Compound  Space group  System  Functional  Remark  Result  measured
diamond-cubic Ge  -  -  RPBE  -  TO phonon at Γ 267 cm⁻¹; LO phonon at Γ 267 cm⁻¹  zone-centre TO phonon = 301 cm⁻¹ (300 K), zone-centre LO phonon = 37 meV (300 K)
β-pyrochlore CsOs₂O₆  -  -  r2SCAN+rVV10  -  cohesive energy 5.29 eV per atom  -
Na₂SO₃  P3̄  -  GGA-PBE  -  lattice constant a 5.535 Å; lattice constant c 6.248 Å  a = 5.459, c = 6.165 Å
alpha-Sb₂O₃  -  -  GGA-PBEsol  -  energy of formation -1.32 eV per atom  formation enthalpy = -344.3 kcal/mol for Sb4O6 (senarmontite, 298 K)
HgTe  F4̄3m  -  r2SCAN+rVV10, corrected for spin-orbit coupling  -  energy of formation -0.18 eV per atom  formation enthalpy = -7.6 kcal/mol (298 K)
CsSmGeSe₄  P2₁2₁2₁  -  GGA-PBE  -  volume 33.2 Å³ per atom  volume = 31.04 Å³/atom (298 K, diffraction)
Cs₃Bi₂Br₉  P3̄m1  geometry from r2SCAN plus rVV10 nonlocal correlation  r2SCAN0  -  calculated band gap 4.00 eV  optical gap = 2.62 eV (powder, absorption edge)
YbP  Fm-3m  -  r2SCAN+D3  in its own antiferromagnetic order  net moment 0.00 μB per atom  -
CeRu₂Si₂  I4/mmm  -  revTPSS  -  spin moment of Ce 0.43 μB  -
orthorhombic I  -  geometry from r2SCAN plus rVV10 nonlocal correlation  B3LYP  it relaxed far from the starting structure  calculated least direct gap 2.34 eV  band gap = 1.24 eV
c-Si  -  -  GGA-PBE  -  calculated least direct gap 2.56 eV  smallest direct gap = 3.4 eV (298 K, at Γ)
NaCl-type YbTe  -  -  r²SCAN  -  calculated band gap 0.00 eV  band gap = 2.0 eV
sanbornite (BaSi₂O₅)  -  -  r²SCAN  of the electrons alone, at long wavelengths  birefringence 0.0276  -
C14 HfAl2  P63/mmc  -  SCAN  -  lattice constant a 5.208 Å; lattice constant c 8.642 Å  a = 5.244 Å (MgZn2 type (C14))
rhombohedral LaAlO3  R-3c  -  HSEsol  -  lattice constant a 5.321 Å; lattice constant c 12.978 Å  a = 3.79 Å (pseudo-cubic perovskite, single crystal, pseudo-cubic lattice parameter)
MnGeP₂ chalcopyrite  -  -  LDA  -  spin moment of Mn 0.00 μB  -
Ti2AlC MAX phase  P63/mmc  -  LAK  -  elastic constant C33 300 GPa; elastic constant C44 123 GPa; elastic constant C66 132 GPa  -
rock-salt PbTe  Fm-3m  -  r2SCAN+rVV10  -  volume 34.2 Å³ per atom  volume = 33.36 Å³/atom (120 K, diffraction)
alpha-Sm  R3̄m  -  AM05  4f moments left out  net moment 0.00 μB per atom  -
Th₂Se₅  Pbcn  -  optB88-vdW  -  volume 24.9 Å³ per atom  volume = 24.07 Å³/atom (diffraction)
AlCl₃  C2/m  -  revTPSS  it relaxed far from the starting structure  energy of formation -1.58 eV per atom  formation enthalpy = -704.2 kJ/mol, or -1.825 eV/atom (298.15 K)
goslarite (ZnSO₄·7H₂O)  -  -  optB88-vdW  -  energy of formation -1.15 eV per atom  formation enthalpy = -735.6 kcal/mol for ZnSO4(H2O)7 (goslarite, 298 K)
corundum-type Ti₂O₃  -  -  vdW-DF-cx  -  longitudinal speed of sound 8.64 km/s; transverse speed of sound 4.37 km/s; Debye temperature 671 K  longitudinal speed of sound = 8.535 km/s (α-Al2O3 type, 296 K, Hill average of single-crystal constants, ultrasonic pulse), transverse speed of sound = 4.543 km/s (α-Al2O3 type, 296 K, Hill average of single-crystal constants, ultrasonic pulse), Debye temperature = 674 K (calorimetric, specific heat)
PrLuSe₃  Cmcm  geometry from r2SCAN plus rVV10 nonlocal correlation  B3LYP  4f levels left out  calculated least direct gap 2.06 eV  -
fcc Pt  -  -  vdW-DF3-opt2  -  volume 15.4 Å³ per atom  volume = 15.09 Å³/atom (diffraction)
Nb₂AlC MAX phase  P6₃/mmc  -  HSEsol  -  Debye temperature 602 K  Debye temperature = 577 K (211 MAX phase, from elastic constants)
CaMn₂O₄ marokite  -  -  revPBE+D3  -  longitudinal speed of sound 6.55 km/s; transverse speed of sound 3.84 km/s; Debye temperature 567 K  -
rocksalt BaSe  Fm3̄m  -  HSEsol  -  energy of formation -2.31 eV per atom  formation enthalpy = -89 kcal/mol (298.15 K)
CsCdInTe₃  C2/c  -  r2SCAN+rVV10, corrected for spin-orbit coupling  -  calculated band gap 1.48 eV  band gap = 1.78 eV (direct)
paraelectric SbSI  Pnma  -  MS2  -  bulk modulus 14 GPa  -
half-Heusler HfPdSn  F4̄3m  -  B3LYP  -  calculated least direct gap 2.13 eV  -
Cr₅Ge₃  I4/mcm  -  r²SCAN  -  cohesive energy 3.64 eV per atom  -